Simulation summary

When TiAu (Pm-3m) is measured, the volume is 17.23 Å³/atom (diffraction). DFT-r2SCAN predicts that alpha-TiAu has an atomic volume of 17 Å³/atom.
r²SCAN+rVV10 predicts that rhombohedral RbSbTe2 [R-3m] has an atomic volume of 37 Å³/atom.
DFT-r2SCAN gives monoclinic CaNbO2N [P21/c] an atomic volume of 12 Å³/atom.
DFT-r2SCAN gives orthorhombic Fe5Ge3 [Cmcm] an atomic volume of 13 Å³/atom.
DFT-r2SCAN gives La2MgZn5 [Cmcm] an atomic volume of 22 Å³/atom.
DFT-r2SCAN gives V2CS [P63/mmc] an atomic volume of 11 Å³/atom.
DFT-r2SCAN predicts that Zr2MnIr4Si3 [P-4m2] has an atomic volume of 16 Å³/atom.
DFT-r2SCAN predicts that tetragonal Ti4TaFe5 [P4/mmm] has an atomic volume of 13 Å³/atom.
DFT-r2SCAN predicts that tetragonal Ca5Pd2Si [I4/mcm] has an atomic volume of 26 Å³/atom.
In experiments on KAg5S3 (P-62c), the volume is 22.28 Å³/atom (296 K, diffraction). DFT-r2SCAN gives hexagonal KAg5S3 [P-62c] an atomic volume of 23 Å³/atom.
r²SCAN+U predicts that trigonal Ba3Cr2NbO9 [P-3m1] has an atomic volume of 13 Å³/atom.
DFT-r2SCAN predicts that tetragonal RuRh3Zn2 [P4/mmm] has an atomic volume of 13 Å³/atom.
As measured, Pb2O3 (P21/c) has a volume of 15.28 Å³/atom (diffraction). DFT-r2SCAN gives orthorhombic Pb2O3 [Pmn21] an atomic volume of 15 Å³/atom.
In the lab, ZnC2O4·2H2O (C2/c) shows a volume of 9.58 Å³/atom (293 K, diffraction). r²SCAN+rVV10 predicts that ZnC2O4·2H2O [C2/c] has an atomic volume of 9 Å³/atom.
DFT-r2SCAN gives tetragonal YIr3P [I4mm] an atomic volume of 17 Å³/atom.
DFT-r2SCAN gives trigonal ScZr3Sn2C2 [P3m1] an atomic volume of 18 Å³/atom.
r²SCAN+rVV10 gives C13H11N3O3 [Pc] an atomic volume of 9 Å³/atom.
DFT-r2SCAN predicts that SrAgBiF6 [P42nm] has an atomic volume of 19 Å³/atom.
DFT-r2SCAN predicts that tetragonal MnNi6Al [P4/mmm] has an atomic volume of 11 Å³/atom.
DFT-r2SCAN predicts that tetragonal CuAg2Zn [P4mm] has an atomic volume of 15 Å³/atom.
r²SCAN+rVV10 predicts that triclinic C13H13CuKN2O3S [P-1] has an atomic volume of 10 Å³/atom.
r²SCAN+U gives BiMg2MnO6 [Cmcm] an atomic volume of 13 Å³/atom.
DFT-r2SCAN predicts that tetragonal HfTiNbSn [P4mm] has an atomic volume of 20 Å³/atom.
When C16H14S2 (P-1) is measured, the volume is 10.03 Å³/atom (173 K, diffraction). r²SCAN+rVV10 predicts that triclinic C16H14S2 [P-1] has an atomic volume of 9 Å³/atom.
DFT-r2SCAN gives orthorhombic CaPd4Zn2 [Fmmm] an atomic volume of 17 Å³/atom.
r²SCAN+rVV10 gives cubic LiTl2InCl6 [Fm-3m] an atomic volume of 25 Å³/atom.
DFT-r2SCAN predicts that rhombohedral Rb2GeTeO6 [R3] has an atomic volume of 15 Å³/atom.
DFT-r2SCAN predicts that monoclinic CrFeNi3 [C2/m] has an atomic volume of 11 Å³/atom.
DFT-r2SCAN predicts that monoclinic Sr2(CN2)Br2 [C2/m] has an atomic volume of 23 Å³/atom.
In experiments on Ca (Fm-3m), the volume is 43.63 Å³/atom (299 K, diffraction). DFT-r2SCAN predicts that Ca [R-3m] has an atomic volume of 43 Å³/atom.
DFT-r2SCAN gives orthorhombic Mn5FeCo6 [Cmmm] an atomic volume of 11 Å³/atom.
DFT-r2SCAN gives tetragonal Y2CuAuAl6 [P4mm] an atomic volume of 19 Å³/atom.